Simulation summary

Calculations on LiTaIr$_2$ (space group Fm-3m) (temperature: 300) with scattering in proportion to the density of states in r2SCAN with spin-orbit coupling yield a Seebeck coefficient without doping at 300 K, with scattering in proportion to the density of states of 29 μV/K.
With PBEsol's bands and phonons, by Fröhlich's formula, we obtain for antifluorite lithium telluride a Fröhlich coupling α of the more strongly coupled carrier of 1.3.
With DFT-r2SCAN, we obtain for KVN$_2$ (space group Cmce) a density of 2.87 g/cm³, an energy above competing phases of 21 meV/atom and a cohesive energy of 4.70 eV/atom.
Calculations on sodium hexafluoroarsenate (NaAsF$_6$) (space group Fm-3m) with DFT-HSE06 yield a calculated least direct gap of 8.11 eV.
Calculations on Ba$_2$Si$_5$Se$_{12}$ (space group P1) with DFT-HSE06 yield a calculated band gap of 2.47 eV.
Calculations on Rb$_2$Sr$_2$Co$_2$O$_7$ (space group P-31m) with r2SCAN+U yield a volume of 16.6 Å³/atom.
With r2SCAN+rVV10, we obtain for BeP$_2$O$_5$F$_2$ (space group C2/c) a volume of 11.7 Å³/atom.
Calculations on Cu2NiO4 (space group Fd-3m) (double counting: fixed, kelvin: 600) with PBEsol+DMFT at 600 K with a fixed double counting yield a magnetic ions' share of the states at the poorer edge of the gap by DMFT, taken as 0 if there is no gap or a wide band sets it of 0.0 %.
Calculations on Sr$_2$BC$_2$N$_2$(CN) (space group R3m) with DFT-r2SCAN yield a net magnetic moment of 0.00 μB/atom.
With r2SCAN+U+rVV10, we obtain for CsNaMnI$_4$ (space group I222) (remark: the magnetic order is undecided) a net magnetic moment of 0.71 μB/atom.
With DFT-HSE06, we obtain for Tl$_2$SnTe$_2$ (space group R-3m) a calculated band gap of 0.25 eV.
Calculations on I$_3$Cl (space group P-1) with r2SCAN+D4 yield a formation energy of -0.10 eV/atom.
Calculations on MnFeTe2 (space group Pccm) with r2SCAN+rVV10 yield a volume of 27.1 Å³/atom.
Calculations on Sr3OsO6 (space group P21/c) with DFT-r2SCAN yield a net magnetic moment of 0.00 μB/atom. Experiment gives Sr3OsO6 (cubic B-site-ordered double perovskite, Fm-3m) a saturation moment per atom of 0.077 μB (film, 1.9 K, SQUID-VSM magnetometry).
With DFT-r2SCAN, we obtain for HfMnFeAl (space group F-43m) a formation energy of -0.22 eV/atom.
With DFT-PBE, we obtain for Cs$_4$Au$_3$Br (space group Im-3m) a calculated least direct gap of 1.65 eV.
Calculations on BaPb$_2$Cl$_6$ (space group P-6) with DFT-HSE06 yield a calculated band gap of 4.66 eV.
With DFT-r2SCAN, we obtain for ScTiIn$_2$ (space group P4/mmm) a density of 6.46 g/cm³, an energy above competing phases of 8 meV/atom, a cohesive energy of 3.78 eV/atom and a states at Fermi level of 0.41 per eV per atom.
With r2SCAN+rVV10, we obtain for aluminum phosphide (AlP) (space group P-3m1) a density of 2.28 g/cm³ and a cohesive energy of 4.15 eV/atom. In the lab, AlP (F-43m) shows a cohesive energy of 4.31 eV per atom (with the zero-point energy taken out). In the lab, AlP (zincblende, F-43m) shows a density of 2.42 g/cm³ (298 K).
Calculations on BaFeAlO$_4$ (space group C2) with r2SCAN+U yield a density of 4.30 g/cm³.
Calculations on Cu4IBr3 (space group P-43m) with r2SCAN+rVV10 yield a bulk modulus of 51 GPa.
With DFT-r2SCAN, we obtain for Pu$_3$Ga$_4$Al$_5$ (space group P4/mmm) a largest atomic moment of 4.99 μB, a magnetisation of 0.00 T, a size of the spin polarisation at Fermi level of 0.0 % and a lead of parallel spins over the best other order of -205.9 meV per magnetic atom.
Calculations on NbVO$_5$ (space group Pmn2$_1$) with DFT-r2SCAN yield a density of 4.05 g/cm³ and a cohesive energy of 6.27 eV/atom.
With DFT-r2SCAN, we obtain for KCrP$_2$S$_7$ (space group C2) a density of 2.37 g/cm³, an energy above competing phases of -19 meV/atom and a cohesive energy of 3.61 eV/atom.
Calculations on Li$_4$CoFe$_3$O$_8$ (space group C2) with r2SCAN+U yield a volume of 11.4 Å³/atom.
With DD-r2SCANH, we obtain for Sc$_4$N$_2$S$_3$ (space group C2/m) an excess of the least direct gap over the band gap by DD-r2SCANH of 0.03 eV.
Calculations on UNI (space group P4/nmm) with DFT-PBE yield a formation energy of -1.30 eV/atom.
With r2SCAN+rVV10, we obtain for Ca$_5$B$_3$CN$_5$ (space group I4mm) a density of 2.63 g/cm³ and a cohesive energy of 5.61 eV/atom. Experiment gives Ca5B3CN5 (cubic) a density of 2.5827 g/cm³ (X-ray density).
Calculations on TlAu$_3$S$_2$ (space group P-3m1) with DFT-HSE06 yield a net magnetic moment of 0.00 μB/atom.
Calculations on Sc$_6$TeO$_{12}$ (space group R-3) with DFT-r2SCAN yield a bulk modulus of 178 GPa.
Calculations on rock-salt europium selenide with r2SCAN+rVV10 yield a largest atomic moment of 6.83 μB, a magnetisation of 1.45 T, a size of the spin polarisation at Fermi level of 93 % and a lead of parallel spins over the best other order of 22 meV per magnetic atom. When it is measured, the ordered moment is 6.96 μB (NaCl type, for Eu, extrapolated to 0 K) and the saturation magnetisation is 1.32 T.
Calculations on tetragonal dimolybdenum boride (space group I4/mcm) (no spin) with DFT-r2SCAN yield a shear modulus of 157 GPa and a Young's modulus of 402 GPa.